Simulation summary

Crystal  Space group  System  Method  Remark  Result  lab value
Cu2PbO2  C2/c  +2.25% shear strain between [001] and [010]  DFT (r2SCAN)  -  mean nearest-neighbour distance 1.935 Å; shortest Pb nearest-neighbour distance 2.275 Å; longest Pb bond length in the first coordination shell 2.497 Å  -
WRu3O8  C2/m  -3% (010) biaxial strain  DFT (PBEsol)  -  longest O bond length in the first coordination shell 2.045 Å; lattice strain Δd/d0 of the (010) planes 6.287 %  -
NiCuAl2  P2/m  -  DFT (r2SCAN)  doubtful: it includes the strain energy of another functional's geometry  formation energy from the elements -0.27 eV/atom  -
FeNi2O4  Fd-3m  -  DFT (PBE)  doubtful: a missing or small moment may come from starting with too little spin, or none  volume 9.5 Å^3/atom  -
Y3Si6N11  P4bm  +1% (001) biaxial strain  DFT (PBEsol)  -  lattice strain Δd/d0 of the (001) planes -0.361 %  -
La2PbSnO6  R-3  +2.4% uniaxial strain along [11-20]  MACE-MPA-0 (machine-learned potential)  -  strain energy 3.484 meV/atom; uniaxial stress (tension positive) 2.850 GPa  -
Zr2SSeTe2  P3m1  +4.5% shear strain between [11-20] and [1-100]  PBE+D3(BJ)  -  computed VBM–CBM gap 0.00 eV  -
wurtzite AlP  P63mc  +2% biaxial strain in the (0001) plane  revPBE+D3(BJ)  -  volume 20.5 Å^3/atom  -
Pd3GaBiS2  R-3m  +3% (10-10) biaxial strain  SevenNet-l3i5 (machine-learned potential)  -  strain energy 4.463 meV/atom; ⟨σ∥⟩ (tension positive) 1.086 GPa  -
rhombohedral CsGeCl3  R3m  -  HSE06@PBE  -  computed min. direct gap 2.779 eV  -
SnHfSi2O8  Imm2  (001) in-plane biaxial strain of +1.6%, no out-of-plane cell relaxation  DFT (PBEsol)  -  electron effective mass m* 0.32 mₑ  -
ZrGeO4  I-4m2  -  PBEsol+U  -  lowest ω_opt(Γ) (< 0 if imaginary) 149.5 cm^-1  -
CsCl-type RhMg  -  -  DFT (PBEsol)  -  volume 14.8 Å^3/atom  volume = 14.88 Å³/atom (diffraction)
AgAl  Pmmn  -1.2% (010) biaxial strain  PET-MAD-S 1.6 (machine-learned potential)  -  volume 16.2 Å^3/atom  unstrained AgAl (R-3m): volume = 17.18 Å³/atom (diffraction)
Na2AgI3  P-3m1  +1.6% (0001) biaxial strain  DFT (r2SCAN)  -  lowest ω_opt(Γ) (< 0 if imaginary) 32.62 cm^-1  -
AlNbO4  P-4m2  -  PET-OMat-S (machine-learned potential)  -  volume 10.3 Å^3/atom  -